Computed values

compound, symmetry, system, theory, remark, result, measured
distrontium stannate (Sr₂SnO₄), No. 138, "substitutional Se impurity at the O site (site 1 of 3), substituted fraction x = 1/16", GW (G0W0@PBEsol), -, calculated widest gap in the density of states around EF 3.184 eV; calculated HOMO-LUMO gap 3.184 eV, "undoped Sr2SnO4 (Cmce): optical gap 4.6 eV (roughly, at an unstated temperature, by optical absorption)"
ordered In₀.₇₅Ga₀.₂₅P, No. 160, "substitutional Tl impurity at the In site (site 2 of 6), substituted fraction x = 1/18", HSE, -, calculated widest gap in the density of states around EF 1.223 eV; calculated HOMO-LUMO gap 1.223 eV, "In0.75Ga0.25P (P63mc): band gap 1.6 eV (nanostructure, 10 K, photoluminescence assigned to band-to-band emission)"
Hg2 Mg1 Te3, No. 8, "substitutional I impurity at the Te site (next to 2 Hg and 2 Mg), substituted fraction x = 1/18", r²SCAN, -, calculated widest gap in the density of states around EF 0.761 eV; calculated HOMO-LUMO gap 0.000 eV, -
ordered In₀.₂₅Al₀.₇₅Sb, No. 121, "substitutional As impurity at the Sb site, 6.25% As doping", DD-RSH-CAM+SOC, -, calculated widest gap in the density of states around EF 1.235 eV; calculated HOMO-LUMO gap 1.235 eV, -
Cl6 Ge1 Mn1 Tl2, No. 148, -, HSE, not the ground state, calculated widest gap in the density of states around EF 3.065 eV; calculated HOMO-LUMO gap 3.065 eV; maximum local spin moment 4.584 μB, -
As3 Cd2 P1 Si2, No. 5, "substitutional Se impurity at the P site, substituted fraction x = 1/4", HSE, -, calculated widest gap in the density of states around EF 1.278 eV; calculated HOMO-LUMO gap 0.000 eV, -
Cd5 Se1 Te5 Zn1, No. 8, "neutral Se self-interstitial, 36-atom host supercell", r²SCAN, -, calculated widest gap in the density of states around EF 1.252 eV; calculated HOMO-LUMO gap 1.252 eV, -
Ga1 Ni2 Sb1 Zr2, No. 43, "substitutional vanadium impurity at the Zr site, substituted fraction x = 1/8", GGA-PBEsol, -, calculated widest gap in the density of states around EF 0.554 eV; calculated HOMO-LUMO gap 0.000 eV, -
stannite-type CZGeS, -, "substitutional Te impurity at the Zn site, substituted fraction x = 1/5", DD-r2SCANH, -, calculated widest gap in the density of states around EF 1.617 eV; calculated HOMO-LUMO gap 1.617 eV, "undoped Cu2ZnGeS4 (stannite, I-42m): band gap 2.25 eV (300 K, direct)"
zinc-blende ZnS, F-43m, "Sn substituting for Zn, 1 in 16", sX-LDA, -, calculated widest gap in the density of states around EF 1.522 eV; calculated HOMO-LUMO gap 1.522 eV, "undoped ZnS (zincblende, F-43m): band gap 3.8 eV (direct)"
Ag1 Ga2 Li1 Se4, No. 82, "substitutional Te impurity at the Se site, substituted fraction x = 1/20", HISS, -, calculated widest gap in the density of states around EF 2.733 eV; calculated HOMO-LUMO gap 2.733 eV, "undoped Li0.5Ag0.5GaSe2 (alloy, I-42d): band gap 2.2 eV"
Ge1 O8 Zr3, No. 42, "substitutional Br impurity at the O site (4-fold site), substituted fraction x = 1/16", DD-r2SCANH, -, calculated widest gap in the density of states around EF 3.251 eV; calculated HOMO-LUMO gap 2.089 eV; total spin moment ms of the cell 1 μB; maximum local spin moment 0.319 μB, -
CuInGa4Se8, P-42m, "neutral Ga interstitial, 28-atom cell", GGA-PBEsol, -, calculated widest gap in the density of states around EF 0.533 eV; calculated HOMO-LUMO gap 0.000 eV, -
Cd3Zn4Se7, R3, -, SCAN+rVV10, -, calculated widest gap in the density of states around EF 1.290 eV; calculated HOMO-LUMO gap 1.290 eV, -
Ba1 Cs2 S4 Th1, No. 10, "substitutional As impurity at the S site (next to 1 Th), 25% As doping", PBEsol+SOC, "doubtful: the moment doesn't fit the electron count, so bands are partly filled on this k-mesh", calculated widest gap in the density of states around EF 0.726 eV; calculated HOMO-LUMO gap 0.000 eV, -
beta-SeO2, Pmc21, "Ir substituting for Se (site 2 of 2), 1 in 8", HSE, -, calculated widest gap in the density of states around EF 2.759 eV; calculated HOMO-LUMO gap 2.759 eV; total spin moment ms of the cell 1 μB; maximum local spin moment 0.368 μB, -
ordered ZnSe₀.₅Te₀.₅, No. 156, "neutral Zn vacancy (site 4 of 8), 48-atom host supercell", r2SCAN0, "doubtful: a hybrid seldom loses a moment, so this one has probably kept a false state from its start", calculated widest gap in the density of states around EF 2.120 eV; calculated HOMO-LUMO gap 0.000 eV; total spin moment ms of the cell 0.000 μB; maximum local spin moment 0.081 μB, "undoped ZnSe0.5Te0.5 (alloy, F-43m): band gap 2.3 eV"
Hf1 S4 Se2 Zr2, No. 164, "neutral Se on the S site (next to 3 Zr), 36-atom host supercell", HSE06+D3(BJ), -, calculated widest gap in the density of states around EF 1.132 eV; calculated HOMO-LUMO gap 1.132 eV, -
Cd2GeSiP4, I-4, "Hg substituting for Cd (site 2 of 2), 1 in 10", r2SCANh, -, calculated widest gap in the density of states around EF 2.085 eV; calculated HOMO-LUMO gap 2.085 eV, -
Cd2 Mg1 Se1 Te2, No. 1, -, HSE, -, calculated widest gap in the density of states around EF 1.865 eV; calculated HOMO-LUMO gap 1.865 eV, -
Cs2 H2 Pd1, No. 139, "substitutional Ba impurity at the Cs site, substituted fraction x = 1/10", HSE, -, calculated widest gap in the density of states around EF 1.908 eV; calculated HOMO-LUMO gap 0.000 eV, -
Cd3Ga2GeO8, Cm, "neutral Cd vacancy (site 3 of 3), 28-atom cell", RS-DDH, doubtful, calculated widest gap in the density of states around EF 1.241 eV, -
Br2 Cl1 K1, No. 8, -, DD-r2SCANH, -, calculated widest gap in the density of states around EF 4.713 eV; calculated HOMO-LUMO gap 4.713 eV, -
HfTi3O8, Immm, "S substituting for O (site 2 of 3), 1 in 32", GFN1-xTB (tight binding), doubtful, calculated widest gap in the density of states around EF 0.625 eV, -
palmierite-type Ba₃Nb₂O₈, -, "substitutional Cs impurity at the Ba site (4-fold site), substituted fraction x = 1/6", LDA, -, calculated widest gap in the density of states around EF 4.395 eV; calculated HOMO-LUMO gap 0.000 eV, -
LiNbO3-type ZnGeO3, R3c, -, DD-r2SCANH, -, calculated widest gap in the density of states around EF 4.716 eV; calculated HOMO-LUMO gap 4.716 eV, -
Cd2 Hg1 Te4 Zn1, No. 25, "neutral Zn vacancy, 32-atom host supercell", r²SCAN, -, calculated widest gap in the density of states around EF 0.895 eV; calculated HOMO-LUMO gap 0.000 eV, -
Mg1 S1 Se5 Zn5, No. 8, -, vdW-DF2, -, calculated widest gap in the density of states around EF 1.343 eV; calculated HOMO-LUMO gap 1.343 eV, -
geikielite (magnesium titanium trioxide), No. 148, "substitutional Lu impurity at the Mg site, substituted fraction x = 1/8", HSE, -, calculated widest gap in the density of states around EF 3.731 eV; calculated HOMO-LUMO gap 1.656 eV; total spin moment ms of the cell 1 μB; maximum local spin moment 0.671 μB, "undoped MgTiO3 (geikielite, R-3): band gap 3.7 eV"
I1 In1 Te1, No. 12, "substitutional Br impurity at the I site, substituted fraction x = 1/12", r2SCANh, -, calculated widest gap in the density of states around EF 1.954 eV; calculated HOMO-LUMO gap 1.954 eV, -
Hf1 K2 O6 Po1, No. 225, "neutral Hf on the K site, 30-atom host supercell", AM05, -, calculated widest gap in the density of states around EF 1.554 eV; calculated HOMO-LUMO gap 0.000 eV, -
ordered GaP₀.₁₂₅As₀.₈₇₅, No. 3, "substitutional In impurity at the Ga site (site 3 of 4), substituted fraction x = 1/16", GGA-PBEsol, -, calculated widest gap in the density of states around EF 0.496 eV; calculated HOMO-LUMO gap 0.496 eV, -